Calculated properties

Cd3SSe2 (P3m1) / SevenNet-0 (machine-learned potential) / volume: 28.7 Å³ per atom
NbO6Sr2Ti (P4/mmm), -0.8% uniaxial strain along [100] / DFT-PBE / volume: 12.8 Å³ per atom
Cd3HgTe4 (P3m1), -0.5% biaxial strain in the (0001) plane / DFT-PBEsol / volume: 34.1 Å³ per atom
B3PAsSb (Cm) / PET-OMat-S (machine-learned potential) / volume: 14.5 Å³ per atom
ordered Mg0.75Zn0.25O (R3m), +2% biaxial strain in the (0001) plane / DFT-PBE / volume: 10.1 Å³ per atom
tetragonal BaO3Ti, +1% biaxial strain in the (001) plane / rigid-ion Morse (force field) (remark: doubtful) / volume: 12.9 Å³ per atom [expt.: unstrained BaO3Ti (P4mm): volume = 12.85 Å³/atom (diffraction)]
Al8Cu4Y (I4/mmm), -1.5% biaxial strain in the (001) plane / PET-OMAD-S (machine-learned potential) / volume: 14.6 Å³ per atom
zeta′-Ag2Ga / DFT-PBEsol / volume: 16.3 Å³ per atom
LuNbSe6 (Pm), at 3 GPa / PBE+D3(BJ) / volume: 21.0 Å³ per atom
Co3Ge2 (P-6m2) / DFT (LDA) (remark: doubtful) / volume: 12.2 Å³ per atom
As2CoMnNa2 (P-4m2), +0.8% biaxial strain in the (110) plane / MACE-MPA-0 (machine-learned potential) / volume: 18.8 Å³ per atom
Au2In3Sb (R3m), -0.75% biaxial strain in the (0001) plane / DFT-PBE / volume: 25.8 Å³ per atom
TaCuS2 (P63mc), +1.5% biaxial strain in the (0001) plane / DFT-PBE / volume: 16.8 Å³ per atom
gamma-CuTi (P4/nmm) / DFT-r2SCAN / volume: 14.1 Å³ per atom [expt.: volume = 14.22 Å³/atom (diffraction)]
FO2W (P4/mmm) / PET-OMat-S (machine-learned potential) / volume: 15.5 Å³ per atom
ordered K0.6Na0.4Br (I4/mmm) / DFT-PBEsol / volume: 31.9 Å³ per atom
ordered Ta0.25Nb0.75N (C2/m) / DFT-PBE / volume: 10.8 Å³ per atom
C2TaV (I4_1/amd), +1% uniaxial strain along [100] / PET-OMat-S (machine-learned potential) / volume: 10.3 Å³ per atom
AlN3ScY (C2/m) / MACE-MPA-0 (machine-learned potential) / volume: 11.6 Å³ per atom
K2O3Pb (Cmcm) / DFT-PBEsol / volume: 18.7 Å³ per atom [expt.: K2O3Pb (P63/mcm): volume = 15.87 Å³/atom (diffraction)]
HfO8SiZr2 (Pmm2) / DFT-PBEsol / volume: 10.5 Å³ per atom
ordered MgSe0.25Te0.75 (P-4m2) / PET-OMAD-S (machine-learned potential) / volume: 31.4 Å³ per atom
cubic BaO3Sn (Pm-3m) / DFT-r2SCAN / volume: 14.1 Å³ per atom [expt.: volume = 13.87 Å³/atom (diffraction)]
ordered Si0.5Sn0.5 (P3m1) / DFT (LDA) / volume: 25.7 Å³ per atom
ordered Al0.5In0.5N (P4/nmm) / DFT-r2SCAN / volume: 10.7 Å³ per atom
InAlP2 (P-4m2) / rVV10 / volume: 23.6 Å³ per atom
CrO2Pt (C2/m) / DFT-PBEsol / volume: 10.7 Å³ per atom
Li2NbPS6 (R3) / PBE+D3(BJ) / volume: 19.5 Å³ per atom
ordered GaP0.25As0.75 (R3m), +0.5% biaxial strain in the (0001) plane / DFT-PBE / volume: 23.2 Å³ per atom
AsIn3P2 (P3m1), -0.5% biaxial strain in the (0001) plane / SevenNet-l3i5 (machine-learned potential) / volume: 27.3 Å³ per atom
Hf3N7Ti4 (R-3m), +1.6% biaxial strain in the (0001) plane / PET-MAD-S 1.6 (machine-learned potential) / volume: 10.6 Å³ per atom
CuNiS2 (P-6m2) / DFT-PBE / volume: 16.4 Å³ per atom